Computed values

Calculations on HfTiGe2 (Cmmm) (+2.25% biaxial strain in the (100) plane, other dimensions held) with DFT (PBEsol) yield a mean density of states in a window of roughly ±0.2 eV centred on EF of 0.500 states/eV per atom and an average in-plane stress (tensile positive) of 5.345 GPa.
Calculations on Na2TiMoO6 (P4/mmm) with r2SCAN meta-GGA (remark: doubtful) yield a mean density of states in a window of roughly ±0.2 eV centred on EF of 0.080 states/eV per atom.
Calculations on the W-Pt-Ni compound W2PtNi (C2/m, no. 12) with r2SCAN meta-GGA yield a mean density of states in a window of roughly ±0.2 eV centred on EF of 0.811 states/eV per atom and an average band velocity magnitude at EF of 4.757 10⁵ m/s.
Calculations on the Ti-Mo-Al compound TiMoAl6 (Cmmm, no. 65) with WC yield a mean density of states in a window of roughly ±0.2 eV centred on EF of 0.255 states/eV per atom.
With revTPSS, we obtain for SrPd2As2 (strontium palladium arsenide) (I4/mmm, no. 139) (+2% biaxial strain in the (001) plane) (remark: doubtful: the k-mesh, or the interpolation on it, may be too coarse) a mean density of states in a window of roughly ±0.2 eV centred on EF of 0.397 states/eV per atom.
With PW91, we obtain for ordered Sn0.5Ge0.5 (F-43m, no. 216) (remark: doubtful) a mean density of states in a window of roughly ±0.2 eV centred on EF of 0.042 states/eV per atom.
Calculations on Si4C3Ge (Amm2) (-2% uniaxial strain along [001]) with r2SCAN+D3(BJ) yield a mean density of states in a window of roughly ±0.2 eV centred on EF of 0.090 states/eV per atom.
With r2SCAN+D3(BJ), we obtain for ordered Sn1.5Ge0.5C (I-4m2, no. 119) (+1.5% uniaxial strain along [110]) (remark: doubtful) a mean density of states in a window of roughly ±0.2 eV centred on EF of 0.064 states/eV per atom.
With DFT-LDA, we obtain for nickeline (NiAs) (P6_3/mmc, no. 194) (-2.4% biaxial strain in the (0001) plane) a mean density of states in a window of roughly ±0.2 eV centred on EF of 0.490 states/eV per atom, an E_strained − E_unstrained of 12.50 meV/atom and an average in-plane stress (tensile positive) of -6.391 GPa.
Calculations on Ti3SeS2 (Cm, no. 8) (+1.6% uniaxial strain along [100], other dimensions held) with DFT (PBEsol) (remark: doubtful) yield a mean density of states in a window of roughly ±0.2 eV centred on EF of 0.191 states/eV per atom.
Calculations on HfZr2N3 (P-3m1) with WC yield a mean density of states in a window of roughly ±0.2 eV centred on EF of 0.310 states/eV per atom.
With revTPSS, we obtain for the Zr-Cd compound ZrCd2 (I4/mmm, no. 139) (+3% biaxial strain in the (001) plane) a mean density of states in a window of roughly ±0.2 eV centred on EF of 0.699 states/eV per atom and an average band velocity magnitude at EF of 4.907 10⁵ m/s.
Calculations on CoTiF6 (cobalt titanium fluoride) (Fm-3m, no. 225) with SCAN (remark: not the ground state; doubtful: the cell's symmetry or starting geometry may have kept it from a lower structure) yield a mean density of states in a window of roughly ±0.2 eV centred on EF of 0.876 states/eV per atom and a degree of spin polarisation around EF of -100 %.
Measurements on Pd (Fm-3m) find a shear modulus of 43.6 GPa (fcc, 298 K, annealed), a Young's modulus of 117 GPa (fcc), a C11 of 227.1 GPa (single crystal, 300 K) and a C12 of 175.2 GPa (280 K). With optB88-vdW, we obtain for Pd (Fm-3m) a mean density of states in a window of roughly ±0.2 eV centred on EF of 2.231 states/eV per atom, an average band velocity magnitude at EF of 2.759 10⁵ m/s, a Hill-averaged shear modulus GH of 45.35 GPa, a Young's modulus E in the Hill approximation of 125.0 GPa, an elastic stiffness coefficient c11 of 202.3 GPa and an elastic stiffness coefficient c12 of 154.1 GPa.
With rev-vdW-DF2, we obtain for PdBr2 (palladium bromide) (R-3m, no. 166) a mean density of states in a window of roughly ±0.2 eV centred on EF of 1.638 states/eV per atom and an average band velocity magnitude at EF of 2.326 10⁵ m/s.
With DFT (PBEsol), we obtain for Ni3Ag2CuSn2 (Pmm2) (+1% biaxial strain in the (001) plane) a mean density of states in a window of roughly ±0.2 eV centred on EF of 0.507 states/eV per atom, an E_strained − E_unstrained of 0.402 meV/atom and an average in-plane stress (tensile positive) of 0.569 GPa.